DFT results

Task: estimate the r2SCAN result for a neutral missing silver atom (VAg) in TiAg2Tl2Te4 (space group P42/mcm, no. 132).
Answer: vacancy-induced change in total magnetic moment 0.00 μ_B

Q: What does HSE06 give for PuO6S (space group C2/c, no. 15)?
A: The computed E_gap is 3.58 eV.

Task: estimate the HSE06 result for GdBi11O12(SO3)6 (space group P1).
Answer: computed E_gap 3.70 eV

Task: estimate the r2SCAN result for a (310) slab of Zn4Be2Au3Cu6 (space group Immm, no. 71) (slab: large).
Answer: r2SCAN-calculated carbon adsorption energy ΔE_C 2.68 eV, CO adsorption energy using the regularized-restored SCAN (r²SCAN) functional -1.02 eV and r2SCAN adsorption energy of C relative to that of CO 3.70 eV

Q: What does r2SCAN give for NiGa2Se4 (space group P-3m1)?
A: The bulk modulus K is 28 GPa.

Q: What does r2SCAN give for a (20-21) slab of ordered ScAs0.5P0.5 (space group P63/mmc, no. 194)?
A: The surface energy is 1.25 J/m^2.

Q: What does r2SCAN give for Si3(BO3)4 (space group I-43d)?
A: The magnetization M is 0.00 Bohr magnetons per atom.

Task: estimate the r2SCAN+D4 result for Bi3SCl7 (space group P3m1).
Answer: magnetization M 0.00 Bohr magnetons per atom

Task: estimate the r2SCAN+U result for Fe10Ca2O17 (space group P321, no. 150).
Answer: calculated density 4.69 g/cm3 and formation energy with respect to competing phases 58 meV per atom

Q: What does r2SCAN give for Mg2Pt3O10H4 (space group R-3, no. 148) (remark: with most of the surface rearranged)?
A: The fraction of the Wulff shape covered by the predominant {hkl} family is 83 %, the flatness of the crystal's equilibrium form is 1 and the particle elongation (Gibbs–Wulff construction) is 3.43.

Task: estimate the r2SCAN result for a (0001) slab of CuBaH (space group P63/mmc, no. 194).
Answer: work function 2.25 eV

Task: estimate the HSE06 result for Sc2TeO6 (space group P42/mnm).
Answer: computed minimum direct band gap 4.43 eV, calculated density 4.93 g/cm3 and formation energy with respect to competing phases 13 meV per atom

Task: estimate the r2SCAN result for GaCu (space group Pnma, no. 62).
Answer: enthalpy of formation -0.05 eV per atom

Task: estimate the r2SCAN+rVV10 result for BiGa8As7 (space group F-43m, no. 216).
Answer: particle elongation (Gibbs–Wulff construction) 1, flatness of the crystal's equilibrium form 1, fraction of the Wulff shape covered by the predominant {hkl} family 84 %, weighted surface energy of the Wulff shape 0.76 J/m^2, nanoparticle formation energy (size 5 nm) -0.204 eV per atom and equilibrium crystal shape (ECS) sphericity Ψ 0.93

Task: estimate the PBEsol result for Sn3Pt2Ca (space group Pn-3m, no. 224).
Answer: modulus of elasticity in shear 41 GPa and modulus of elasticity in tension 107 GPa

Q: What does r2SCAN give for B2AsP (space group Pmc21, no. 26)?
A: The calculated density is 4.19 g/cm3, the formation energy with respect to competing phases is 37 meV per atom and the E_coh is 4.92 eV per atom.

Task: estimate the r2SCAN result for a (010) slab of CuAg23S8Br8 (space group Cm, no. 8).
Answer: surface energy 0.29 J/m^2

Q: What does r2SCAN+rVV10 give for ordered Mg0.5Hg0.5Se (space group R-3m, no. 166)?
A: The V/N is 27.6 Å³/atom.

Q: What does r2SCAN+rVV10 give for HfBeTe (space group P63/mmc, no. 194)?
A: The V/N is 20.9 Å³/atom.

Q: What does r2SCAN+rVV10 give for a (110) slab of AlBeCdAgS4 (space group I-4, no. 82)?
A: The surface energy is 0.71 J/m^2.

Task: estimate the HSEsol result for Nb8CuBa8K7S32 (space group P1, no. 1).
Answer: V/N 28.4 Å³/atom

Task: estimate the HSE06+D3 result for orthorhombic Sb2Se3.
Answer: V/N 27.1 Å³/atom
As measured, Sb2Se3 (Pnma) has a volume of 27.09 Å³/atom (diffraction).

Q: What does r2SCAN give for PtTa7B8 (space group Pmmn, no. 59)?
A: The enthalpy of formation is -0.83 eV per atom.

Q: What does HSE06+D3 give for GeSi15C16 (space group Pm)?
A: The V/N is 10.2 Å³/atom.